Calculations on BiTaNa2O6 [Fm-3m, #225] with DFT (PBEsol) (remark: doubtful) yield a hole mass (harmonic mean over directions) of 1.546 m_e.

With rev-vdW-DF2, we obtain for InCa2 [I4/mmm, #139] a formation energy of -0.4 eV per atom.

With r2SCAN meta-GGA, we obtain for In2Pb2O5 [P4/mmm, #123] an electron effective mass of 0.35 electron masses.

Calculations on Mo3P [Pm-3n] with TM (remark: doubtful) yield a density of states within about 0.2 eV of the Fermi level of 0.544 states/eV per atom.

Calculations on InAuAg2 [P4/mmm, #123] with MACE-MPA-0 (machine-learned potential) (remark: without LO-TO splitting) yield a highest zone-center phonon of 130 cm⁻¹.

Calculations on ordered Rb0.5K0.5CdP [P-3m1, #164] with r2SCAN meta-GGA yield a volume of 29 Å³ per atom.

With HSE06 hybrid DFT, we obtain for Sc3GeTe2 [Immm] a lowest optical phonon at the zone centre (negative if imaginary) of 73.03 cm⁻¹.

Calculations on GaB2N2P [I-4m2, #119] with DFT-LDA yield a computed smallest direct gap of 0.888 eV.

Calculations on NdCoSi3 [I4mm] with PBEsol+U yield a density of states within about 0.2 eV of the Fermi level of 0.371 states/eV per atom, a spin polarisation near the Fermi level of 9.55 % and a largest spin moment on one atom of 2.905 μB.

Calculations on Rb5CsOTe2 [Cm, #8] with AK13 yield a mean electronic relative permittivity of 3.161 and a long-wavelength refractive index (mean over directions) of 1.778.

Measurements on unstrained CaWO4 (scheelite, I41/a) find a highest zone-centre phonon of 912 cm⁻¹ (single crystal, Raman, Ag mode). With DFT (PBEsol), we obtain for CaWO4 [I41/a] (+1% uniaxial strain along [001]) (remark: without LO-TO splitting) a highest zone-center phonon of 906 cm⁻¹.

Calculations on AlScLa2O6 [P-6m2, #187] with DFT (PBEsol) (remark: doubtful: the cell is unstable against strain in DFT) yield an elastic constant C11 of 166.7 GPa, an elastic constant C12 of 112.4 GPa, an elastic constant C13 of 48.26 GPa, an elastic constant C33 of 344.4 GPa and an elastic constant C44 of -298.3 GPa.

Calculations on Mg3STe2 [Imm2, #44] with r²SCAN+rVV10 yield a computed smallest direct gap of 2.690 eV.

Calculations on Li3TlKI5 [Cm, #8] with MACE-MPA-0 (machine-learned potential) yield a shear modulus (Hill average) of 3.38 GPa, a Young's modulus (Hill average) of 9.23 GPa, a highest zone-centre vibration of the computed cell of 295.7 cm⁻¹, an energy of mixing from K2Li3I5 and Tl2Li3I5 in the C2/m structure of 0.773 meV/atom, a Poisson's ratio (Hill average) of 0.363 and a longitudinal speed of sound in a polycrystal of 1.951 km/s.

Experimentally, YAlO3 (P63/mmc) at ambient pressure has a volume of 12.34 Å³/atom (diffraction). With DFT-LDA, we obtain for YAlO3 [Pnma] (at 9 GPa) a volume of 9 Å³ per atom.

With DD-r²SCANH, we obtain for SnNiF6 [R-3, #148] (-2% uniaxial strain parallel to [0001]) a magnetic moment of 0.2 μB per atom.